[DFT (PBEsol)] indium orthoarsenate (InAsO4) [P3121], lattice parameters set to InPO4 values: mean electron mass = 0.34 m_e
[PET-MAD-S 1.6 (machine-learned potential)] NiSi2 [Fm-3m], at 8 GPa: volume = 12.4 Å³/atom; vs experiment: NiSi2 (Fm-3m) at ambient pressure: volume 13.17 Å³/atom (diffraction)